DFT results

When MgInAlTe4 (magnesium indium aluminum telluride) (#82) is calculated with HSE06 hybrid DFT, the energy of formation is -0.68 eV/atom.
When VMo intermetallic (#129) is calculated with MACE-MPA-0 (machine-learned potential) (remark: without LO-TO splitting), the top optical phonon is 309 cm-1.
When Na2MoO2S2 (#15) is calculated with SevenNet-l3i5 (machine-learned potential), the lowest optical phonon at the zone centre (negative if imaginary) is 50.52 cm⁻¹.
We ran r2SCAN meta-GGA on Pt6SiGe3 (#12) (+1.6% [100] uniaxial strain, lateral dimensions fixed) and found that its mean distance to the nearest neighbour is 2.564 Å, its shortest distance from Ge to its first shell of neighbours is 2.567 Å and its longest distance from Ge to its first shell of neighbours is 2.630 Å.
We ran DFT (PBEsol) on BaLaCuS2Te (#63) and found that its energy of formation is -1.59 eV/atom.
We ran r2SCAN meta-GGA on MgPbAsP (#24) and found that its computed band gap is 0.48 eV.
When omega-Ti ([1-100] axis strained uniaxially by +1.2%) is calculated with SG4 (remark: without LO-TO splitting), the top optical phonon is 224 cm-1.
When Cd2ZnSe3 (cadmium zinc selenide) (#44) is calculated with DFT (PBEsol), the lowest optical phonon at the zone centre (negative if imaginary) is 39.16 cm⁻¹, the mean lattice thermal conductivity at 300 K is 6.022 W/(m K) and the mean lattice thermal conductivity at 300 K with a single isotope of each element is 6.150 W/(m K). As measured, Cd2ZnSe3 (alloy, P63mc) has a thermal conductivity of 2.449 W/(m K) (295 K, photopyroelectric diffusivity and effusivity).
When In2Ga2AsSbP2 (Pm) (at 0.5 GPa) is calculated with HISS, the computed smallest direct gap is 1.082 eV.
When MnPb2 intermetallic (#140) (+1.5% shear deformation between [110] and [001]) is calculated with r2SCAN meta-GGA, the mean distance to the nearest neighbour is 2.993 Å, the shortest distance from Pb to its first shell of neighbours is 3.001 Å and the longest distance from Pb to its first shell of neighbours is 3.836 Å.
When BaSrAgGe (barium strontium silver germanide) (#160) is calculated with PET-MAD-S 1.6 (machine-learned potential), the bulk modulus is 17 GPa.
We ran PBEsol+D3 on Ca3SSe2 (Immm) and found that its volume is 23.9 Å³/atom.
When rhombohedral BaTiO3 ([11-20] axis strained uniaxially by +1%) is calculated with r2SCAN meta-GGA, the computed smallest direct gap is 3.022 eV. Measurements on unstrained BaTiO3 (tetragonal, P4mm) find a smallest direct gap of 3.13 eV (single crystal, 298 K, from k^2 extrapolation, optical absorption edge).
We ran WC on LaCo3B2 (lanthanum cobalt boride) (#191) and found that its computed band gap is 0.00 eV.
We ran LAK on Y2Mn2FeCoGe4 (#21) (remark: doubtful: it includes the strain energy of another functional's geometry) and found that its energy of formation is -0.45 eV/atom.
We ran HSE12s on KInSe (potassium indium selenide) (#63) (cell parameters taken from KAuSe) and found that its density of states within about 0.2 eV of the Fermi level is 0.110 states/eV per atom.